Calculated properties

V₂FeRu (Pmmm), 3/3 SL
functional: TM
average DOS within approximately ±0.4 eV of the Fermi level: 1.182 states/eV per atom
near-E_F spin polarization: 30.55 %
largest on-site spin moment: 1.448 μB

CdTiGa2 (P4/mmm)
functional: mBEEF
average DOS within approximately ±0.4 eV of the Fermi level: 0.355 states/eV per atom

YLuNi₄Sb₂ (P3̄m1), 2/2 SL
functional: r2SCAN meta-GGA
volume: 17.1 A^3/atom

Rb₂KCu₃AsP (R3m)
functional: DFT-LDA
remark: doubtful: it includes the strain energy of another functional's geometry
formation enthalpy: -0.22 eV per atom

Co2CuPtNi2Si6 (Pm), 1 + 1 superlattice
functional: BLYP
calculated bandgap: 0.00 eV

Ag₂Zn₂InGa (Pm)
functional: MACE-MPA-0 (machine-learned potential)
remark: doubtful: it relaxed to a cell whose proportions differ from the given one's by over 8%
B_0: 60 GPa

Co₄NiAg (Amm2)
functional: PET-OMat-S (machine-learned potential)
volume: 12.0 A^3/atom

AgCuAlGaSe₂Te₂ (P2), 2/2 SL
functional: HSE06 hybrid DFT
mean Ga–neighbor distance (4 nearest neighbors): 2.539 Å
mean Al–neighbor distance (4 nearest neighbors): 2.519 Å

CoNi (P4/mmm), 3/3 SL
functional: r2SCAN meta-GGA
average DOS within approximately ±0.4 eV of the Fermi level: 0.951 states/eV per atom
near-E_F spin polarization: -73.11 %
largest on-site spin moment: 1.951 μB
experiment: CoNi (Fm-3m): ordered moment 1.8 μB (for Co, neutron diffraction)

ScNbC₂ (P6₃/mmc)
functional: r2SCAN meta-GGA
ρ_calc: 5.691 g/cm³
average distance from each atom to its closest neighbor: 2.257 Å
cell length a: 3.232 Å
lattice constant c: 10.44 Å
mean C–neighbor distance (6 nearest neighbors): 2.278 Å

MnPd2Si (Cmcm)
functional: r2SCAN meta-GGA
magnetization M: 1.07 Bohr magnetons per atom

Hf₂Zr₂MnFe₃ (P4mm), 2/2 SL
functional: DFT (PBEsol)
ρ_calc: 10.46 g/cm³
average distance from each atom to its closest neighbor: 2.685 Å
cell length a: 3.115 Å
lattice constant c: 12.47 Å
mean Hf–neighbor distance (8 nearest neighbors): 2.693 Å
mean Zr–neighbor distance (8 nearest neighbors): 2.704 Å

Fe₆ScAlN (P4mm), 1/1 SL
functional: HLE17
magnetization M: 1.41 Bohr magnetons per atom

LaPt4 (I4/mmm)
functional: r2SCAN meta-GGA
average DOS within approximately ±0.4 eV of the Fermi level: 1.024 states/eV per atom

Nd2InAl (P4/mmm)
functional: DFT-LDA
average DOS within approximately ±0.4 eV of the Fermi level: 4.366 states/eV per atom
near-E_F spin polarization: 82.71 %
largest on-site spin moment: 3.333 μB

Hf₂CuPd (P2₁/m), 2/2 SL
functional: PET-OMAD-S (machine-learned potential)
G_Hill: 59.32 GPa
modulus of elasticity (Hill average): 155.1 GPa
isotropic Poisson ratio (VRH): 0.307
polycrystalline longitudinal sound velocity: 4.080 km/s
polycrystalline transverse sound velocity: 2.151 km/s
Debye temperature Θ_D from the average sound velocity: 278.1 K

WZ indium(III) phosphide
functional: DFT (PBEsol)
volume: 25.4 A^3/atom
experiment: InP (F-43m): volume 25.41 Å³/atom (diffraction)

Cr₃Mo₃Si₂ (R3̄), 2/2 SL
functional: mBEEF
average DOS within approximately ±0.4 eV of the Fermi level: 0.582 states/eV per atom

YNi₂Si₂ (P4/nmm)
functional: DFT (PBEsol)
average DOS within approximately ±0.4 eV of the Fermi level: 0.513 states/eV per atom

AlGaTe₂ (P4/mmm), 3/3 SL
functional: r2SCAN meta-GGA
calculated bandgap: 0.00 eV

Zn₂Cd₂SSeTe₂ (C2), 1/1 SL
functional: HSE06 hybrid DFT
ρ_calc: 5.376 g/cm³
average distance from each atom to its closest neighbor: 2.517 Å
cell length a: 8.532 Å
lattice constant b: 12.20 Å
lattice constant c: 6.033 Å
angle between the a and c axes of the conventional cell: 134.8 °

ZrPtCuIn (P42/mmc)
functional: r2SCAN meta-GGA
ρ_calc: 11.10 g/cm³
average distance from each atom to its closest neighbor: 2.827 Å
cell length a: 4.543 Å
lattice constant c: 6.733 Å
mean Pt–neighbor distance (8 nearest neighbors): 2.827 Å

V2Pd (P4/nmm)
functional: TASK
average DOS within approximately ±0.4 eV of the Fermi level: 0.844 states/eV per atom

AlB2-type yttrium diboride (P6/mmm)
functional: HSE12s
volume: 12.0 A^3/atom
experiment: volume 12.12 Å³/atom (diffraction)